Within DFT (PBEsol), alpha-titanium (+1% [0001] uniaxial strain) is found to have a density of states N(E) averaged over approximately E_F ± 0.2 eV of 1.135 states/eV per atom, an average band velocity magnitude at E_F of 2.690 10⁵ m/s, a direction-averaged ω_p of 3.878 eV, a free-carrier plasma energy in the ab plane of 3.809 eV, an intraband plasma energy for polarisation parallel to the c axis of 4.010 eV and a ρ_0λ averaged over transport directions of 11.54 10⁻¹⁶ Ω m². In the lab, unstrained Ti (P63/mmc) shows a plasma energy of 2.52 eV (Drude fit by eye to infrared optical constants). Within LDA (VWN), ordered TaGe0.5Si1.5 (space group P4mm) is found to have a density of states N(E) averaged over approximately E_F ± 0.2 eV of 0.278 states/eV per atom. Within DFT-LDA, Sc2SiTe (space group R3m) (using the Sc2GeTe cell parameters) is found to have a density of states N(E) averaged over approximately E_F ± 0.2 eV of 0.336 states/eV per atom and an average band velocity magnitude at E_F of 4.157 10⁵ m/s. Mo2Al3 (space group P4/m) was studied in AM05, where its density of states N(E) averaged over approximately E_F ± 0.2 eV equals 0.601 states/eV per atom. Within TASK, ReMoS4 (space group Amm2) is found to have a density of states N(E) averaged over approximately E_F ± 0.2 eV of 0.509 states/eV per atom. RhCu2In (space group P4/mmm) (+1.2% [001] uniaxial strain) was studied in DFT-LDA, where its density of states N(E) averaged over approximately E_F ± 0.2 eV equals 0.229 states/eV per atom, its average band velocity magnitude at E_F equals 6.932 10⁵ m/s, its strain energy equals 0.704 meV per atom and its uniaxial stress (tension positive) equals 1.698 GPa. TiCuSiP (space group P4/nmm) (using the ZrCuSiP cell parameters) was studied in rMS-RPBEl, where its density of states N(E) averaged over approximately E_F ± 0.2 eV equals 0.252 states/eV per atom. Within DFT (PBEsol), Ta4CN3 (space group Pm) is found to have a density of states N(E) averaged over approximately E_F ± 0.2 eV of 0.430 states/eV per atom, a modulus of rigidity (Hill average) of 88.88 GPa, an E_Hill of 243.1 GPa, a ν_H of 0.367, a longitudinal wave speed c_L in a polycrystal of 5.537 km/s and a S-wave velocity of the polycrystalline material of 2.535 km/s.